DFT results

* In3Ru [P4_2/mnm]: HSE06 hybrid DFT lattice constant a 7.007 Å, lattice constant c 7.267 Å, density 8.293 g/cm³, mean distance to the nearest neighbour 2.664 Å, shortest distance from In to its first shell of neighbours 2.649 Å, longest distance from In to its first shell of neighbours 2.775 Å [experimental value: a = 7.003, c = 7.247 Å (diffraction)]
* VNa2S2F [C2/m], at p = 4 GPa: DFT (PBEsol) lattice constant a 5.735 Å, lattice constant b 3.290 Å, lattice constant c 9.202 Å, density 3.443 g/cm³, mean distance to the nearest neighbour 2.326 Å, shortest distance from F to its first shell of neighbours 2.291 Å
* Ba2ScBiPb2O9 [Cmmm]: r2SCAN meta-GGA lattice constant a 5.935 Å, lattice constant b 17.91 Å, lattice constant c 4.238 Å, density 8.015 g/cm³, mean distance to the nearest neighbour 2.220 Å
* In3Ga2P4As [I-4m2], at 3 GPa: HSE06 hybrid DFT lattice constant a 4.012 Å, lattice constant c 28.65 Å, density 4.917 g/cm³, mean distance to the nearest neighbour 2.435 Å, shortest distance from As to its first shell of neighbours 2.562 Å, longest distance from As to its first shell of neighbours 2.562 Å
* CoHf4P [P4/mcc], under uniaxial strain of -0.75% in the [001] direction: r2SCAN meta-GGA lattice constant a 6.304 Å, lattice constant c 5.328 Å, density 12.61 g/cm³, mean distance to the nearest neighbour 2.664 Å, shortest distance from Hf to its first shell of neighbours 2.665 Å, longest distance from Hf to its first shell of neighbours 3.418 Å
* HgCdSeTe [P3m1]: r2SCAN meta-GGA lattice constant a 4.509 Å, lattice constant c 22.01 Å, density 6.679 g/cm³, mean distance to the nearest neighbour 2.732 Å
* AlGa3NAs3 [Pmm2]: r2SCAN meta-GGA lattice constant a 3.777 Å, lattice constant b 3.844 Å, lattice constant c 10.55 Å, density 5.151 g/cm³, mean distance to the nearest neighbour 2.276 Å
* BaPdAs [P-6m2]: r2SCAN meta-GGA lattice constant a 4.356 Å, lattice constant c 4.787 Å, density 6.727 g/cm³, mean distance to the nearest neighbour 2.834 Å
* Ru4WTi5 [P4/mmm], at p = 4 GPa: r2SCAN meta-GGA lattice constant a 3.060 Å, lattice constant c 15.50 Å, density 9.468 g/cm³, mean distance to the nearest neighbour 2.650 Å, shortest distance from W to its first shell of neighbours 2.710 Å, longest distance from W to its first shell of neighbours 3.185 Å
* Ru5Rh3 [P2/m], at p = 6 GPa: r2SCAN meta-GGA lattice constant a 4.627 Å, lattice constant b 2.660 Å, lattice constant c 8.843 Å, density 12.61 g/cm³, mean distance to the nearest neighbour 2.655 Å, shortest distance from Ru to its first shell of neighbours 2.647 Å
* Sn4Zn2Ba3 [C2/m], +1% biaxial strain parallel to (001): r2SCAN meta-GGA lattice constant a 13.25 Å, lattice constant b 4.768 Å, lattice constant c 9.560 Å, density 5.626 g/cm³, mean distance to the nearest neighbour 2.974 Å, shortest distance from Sn to its first shell of neighbours 2.654 Å
* Ga2Al2CoFe2 [Fmmm]: r2SCAN meta-GGA lattice constant a 5.688 Å, lattice constant b 7.913 Å, lattice constant c 7.956 Å, density 6.752 g/cm³, mean distance to the nearest neighbour 2.436 Å, shortest distance from Fe to its first shell of neighbours 2.436 Å
* Mn4CoAl5 [P4/mmm], +1% biaxial strain in the (001) plane: r2SCAN meta-GGA lattice constant a 2.780 Å, lattice constant c 16.93 Å, density 5.249 g/cm³, mean distance to the nearest neighbour 2.574 Å, shortest distance from Mn to its first shell of neighbours 2.621 Å, longest distance from Mn to its first shell of neighbours 2.780 Å
* Mg2Hg3S2Te3 [Imm2], at 6 GPa: r2SCAN meta-GGA lattice constant a 3.988 Å, lattice constant b 5.604 Å, lattice constant c 20.36 Å, density 8.008 g/cm³, mean distance to the nearest neighbour 2.726 Å, mean distance from the Mg site to its 6 nearest neighbours 2.829 Å
* TaCsCl6 [F-43m]: HSE06 hybrid DFT (remark: doubtful) lattice constant a 10.62 Å
* InPt9TiHf [I4/mmm], at p = 4 GPa: r2SCAN meta-GGA lattice constant a 5.603 Å, lattice constant c 23.76 Å, density 18.67 g/cm³, mean distance to the nearest neighbour 2.750 Å, shortest distance from Ti to its first shell of neighbours 2.712 Å, longest distance from Ti to its first shell of neighbours 2.816 Å
* BiCd2AcO6 [R3]: HSE06 hybrid DFT lattice constant a 5.837 Å, lattice constant c 15.51 Å, density 8.242 g/cm³, mean distance to the nearest neighbour 2.169 Å, shortest distance from Ac to its first shell of neighbours 2.418 Å, longest distance from Ac to its first shell of neighbours 2.591 Å
* Al5Ni2PtCo2 [P4mm], P4mm chemical order, 27% hetero-pairs: r2SCAN meta-GGA lattice constant a 2.832 Å, lattice constant c 15.04 Å, density 7.782 g/cm³, mean distance to the nearest neighbour 2.481 Å
* NbYSe4 [C2/c]: r2SCAN meta-GGA lattice constant a 8.159 Å, lattice constant b 14.15 Å, lattice constant c 6.439 Å, density 5.531 g/cm³, mean distance to the nearest neighbour 2.577 Å, β of the conventional cell 126.5 °
* In3PSb2 [P4/mmm]: r2SCAN meta-GGA lattice constant a 3.500 Å, lattice constant c 12.14 Å, density 6.911 g/cm³, mean distance to the nearest neighbour 3.113 Å
* Fe2GaC [P-6m2]: DFT (PBEsol) lattice constant a 2.841 Å, lattice constant c 11.79 Å, density 7.794 g/cm³, mean distance to the nearest neighbour 2.067 Å, shortest distance from Ga to its first shell of neighbours 2.566 Å, longest distance from Ga to its first shell of neighbours 2.841 Å
* Co2ZrP2 [I4/mmm]: DFT (PBEsol) lattice constant a 3.660 Å, lattice constant c 9.284 Å, density 7.240 g/cm³, mean distance to the nearest neighbour 2.312 Å
* Fe5Co [P2/m]: DFT (PBEsol) lattice constant a 2.426 Å, lattice constant b 3.956 Å, lattice constant c 6.854 Å, density 8.536 g/cm³, mean distance to the nearest neighbour 2.416 Å, β of the conventional cell 90.04 °
* Ti2Hf4SiGe3 [Amm2], under uniaxial strain of -2.4% in the [100] direction: r2SCAN meta-GGA lattice constant a 3.648 Å, lattice constant b 9.810 Å, lattice constant c 9.787 Å, density 10.01 g/cm³, mean distance to the nearest neighbour 2.626 Å, shortest distance from Ge to its first shell of neighbours 2.529 Å